trigonal Ge2Sb2Te5: theory against experiment

Density: expt.: 6.441 g/cm³ (trigonal, X-ray density); 6.35 g/cm³ (trigonal, single crystal, X-ray density) | calculated: vdW-DF3-opt2 6.28 g/cm³; rVV10 5.996 g/cm³; PBE 5.99 g/cm³; r2SCAN+D4 6.17 g/cm³; HSE06+D3 6.46 g/cm³; optB86b-vdW 6.31 g/cm³; vdW-DF-cx 6.47 g/cm³; rev-vdW-DF2 6.285 g/cm³; r2SCAN+rVV10 6.308 g/cm³
Band gap: expt.: 0.5 eV (optical gap, hexagonal) | calculated: LDA+SOC 0.00 eV; LDA (VWN) 0.31 eV; PBEsol 0.29 eV; GW (G0W0 from HSE06) 0.63 eV; HSEsol 0.59 eV; rVV10 0.32 eV; GLLB-SC 0.63 eV; LDA 0.23 eV; HSE06+D3 0.00 eV; HSE06 0.53 eV; GW (G0W0 from PBE) 0.48 eV; r2SCAN 0.37 eV; PBE0 1.11 eV; optB88-vdW 0.34 eV
Lattice constant c: expt.: 17.239 Å (hexagonal); 17.281 Å (trigonal, single crystal) | calculated: rev-vdW-DF2 17.12 Å; rVV10 17.35 Å; r2SCAN+rVV10 17.29 Å
Lattice constant a: expt.: 4.226 Å (trigonal, single crystal); 4.25 Å (selected-area electron diffraction) | calculated: rev-vdW-DF2 4.276 Å; r2SCAN+rVV10 4.216 Å; rVV10 4.351 Å
Formation energy: expt.: -96.16 kJ/mol, or -0.1107 eV/atom (formation enthalpy, layered tetradymite-like, 298 K, silver-saturated, extrapolated from 455-505 K, EMF of galvanic cells) | calculated: vdW-DF3-opt2 -0.107 eV/atom; r2SCAN+D4 -0.074 eV/atom; optB86b-vdW -0.107 eV/atom; r2SCAN+rVV10 -0.084 eV/atom; HSE06+D3 -0.088 eV/atom; rVV10 -0.113 eV/atom; PBE -0.107 eV/atom; rev-vdW-DF2 -0.114 eV/atom; vdW-DF-cx -0.107 eV/atom; LDA -0.103 eV/atom
Bulk modulus: expt.: 44 GPa (trigonal, 298 K, Birch-Murnaghan fit, K' fixed at 4, high-pressure X-ray diffraction) | calculated: r2SCAN+rVV10 33 GPa; r2SCAN+D4 34 GPa